Q: What does PET-OMat-S (machine-learned potential) give for the (110) face of ScTiCo2 (P4/mmm) (6.3 Å thick film)?
A: The surface energy γ is 1.61 J m⁻².

Q: What does DFT-LDA give for Ni5AsSe2 (Fmmm)?
A: The density of states within about 0.4 eV of the Fermi energy is 0.771 states/eV per atom.

Q: What does DFT-LDA give for the (010) surface of VWAsP (Pmn21) (11.4 Å film)?
A: The workfunction is 4.82 eV.

Q: What does r2SCAN+SOC give for scandium monogermanide (Pnma)?
A: The formation energy is -0.90 eV per atom.

Q: What does AM05 give for the neutral point defect Se_S (site 1 of 5) in CdZn5S5Se (Cm) (relative to the pure elements, supercell of 36 atoms) (remark: doubtful: it includes the strain energy of another functional's geometry)?
A: The defect formation energy is 0.29 eV.

Q: What does v2-sregTM give for the (001) face of Np2Se5 (P42/nmc) (15.5 Å thick film) (remark: doubtful: the k-mesh, or the interpolation on it, may be too coarse)?
A: The magnetic moment is 0.93 μB per atom.

Task: estimate the r2SCAN+D4 result for the (010) face of In2GaAl2As5 (Imm2) (8.3 Å thick film).
Answer: surface energy γ 0.80 J m⁻²

Task: estimate the MACE-MPA-0 (machine-learned potential) result for SrCl4 (P-1).
Answer: bulk modulus 15 GPa

Task: estimate the HISS result for Hf2B3 (Cmcm).
Answer: density of states within about 0.4 eV of the Fermi energy 0.183 states/eV per atom

Task: estimate the GGA-PBEsol result for the (110) face of RhNiAl2 (Fm-3m) (8.3 Å thick film).
Answer: workfunction 4.93 eV

Task: estimate the HSE result for a neutral B vacancy in SrPd3CuB (P6/mmm) (36-atom cell, from the pure elements) (remark: doubtful: it includes the strain energy of another functional's geometry).
Answer: defect formation energy 0.66 eV

Q: What does HSE give for the (100) face of CdHg4SSe4 (Imm2) (8.6 Å thick film) (remark: doubtful: it includes the strain energy of another functional's geometry)?
A: The surface energy γ is 0.18 J m⁻².

Q: What does PET-OMat-S (machine-learned potential) give for AgAu3Cu2Ga4 (Amm2)?
A: The formation energy is -0.08 eV per atom.

When Cd0.25Zn0.75S (alloy, P63mc) is measured, the band gap is 3.2 eV (film, optical absorption).
Task: estimate the HSE result for CdZn3S4 (Pmn21).
Answer: theoretical minimum vertical band gap 2.899 eV

Task: estimate the r2SCAN+D3(BJ)+SOC result for the (11-20) surface of Sc2PAs (R-3m) (7.5 Å film).
Answer: density of states within about 0.2 eV of the Fermi energy 0.110 states/eV per atom

As measured, MnGaGe (P4/nmm) has an ordered moment of 1.66 μB (Cu2Sb type, for Mn, M(I) site).
Q: What does SOGGA give for MnGaGe (P4/nmm)?
A: The density of states within about 0.4 eV of the Fermi energy is 0.589 states/eV per atom, the spin polarisation in the vicinity of the Fermi level is -39.78 % and the maximum local spin moment is 1.749 Bohr magnetons.

Q: What does HSE give for ScIrGa (P-62m)?
A: The theoretical VBM–CBM gap is 0.00 eV.

Task: estimate the SCAN+rVV10 result for Al3In2P2Sb3 (Imm2) (remark: doubtful: it includes the strain energy of another functional's geometry).
Answer: excess enthalpy over a mechanical mixture of Imm2 In5P2Sb3 and Imm2 Al5P2Sb3 -5.259 meV per atom

Q: What does r²SCAN give for IrCo5Al6 (Cmmm)?
A: The unit-cell parameter a is 4.042 angstrom, the unit cell dimension b is 12.13 angstrom, the lattice parameter c is 5.719 angstrom, the calculated density is 7.687 g/cm^3, the mean NN distance is 2.442 angstrom and the minimum distance between any two atoms is 2.429 angstrom.

Q: What does GGA-PBEsol give for Cu4ICl3 (P-43m)?
A: The ne − no is 0.000.

Task: estimate the r²SCAN result for the (001) surface of ullmannite-type IrSbSe (P213) (12.4 Å film).
Answer: surface energy γ 1.19 J m⁻²

Task: estimate the HISS+SOC result for the (100) surface of Ba2Bi2S5 (C2/m) (11.8 Å film).
Answer: electron affinity 2.89 eV

Q: What does TM give for a (001) film of Sc3GeS2 (about 11 Å thick ({110} on the underlying cubic axes))?
A: The workfunction is 2.76 eV.

Q: What does GGA-PBEsol give for In5AsSb4 (Cm)?
A: The Debye temperature ΘD from the average sound velocity is 200.7 K.